Computed values

Compound, Symmetry, System, Theory, Theoretical band gap [eV], measured
LaSO, "Cmce, #64", -, HSE06@PBE, 2.55, "optical gap 2.56 eV (the onset of absorption within the sulphur pairs, at an unstated temperature, by diffuse reflectance, on a powder)"
W₂Se₃S, "Cm, #8", "2D sheet, 2L", rev-vdW-DF2, 1.33, -
tetragonal perovskite TiPbO₃, -, -, hybrid DFT (HSE06), 3.26, -
thortveitite (Sc₂Si₂O₇), -, "(110) slab, slab thickness = 10.2 Å", DFT (PBE), 4.05, -
Ag₃Ti, "Pm-3m, #221", "(111) slab, slab thickness = 7.1 Å", LDA (VWN), 0.00, -
NaLiTaNbO6, R3, -, PW91, 3.21, -
Sr2LaIn, Fm-3m, -, RPBE, 0.00, -
NbCr₅C₆, "Pmmm, #47", -, DFT (LDA), 0.00, -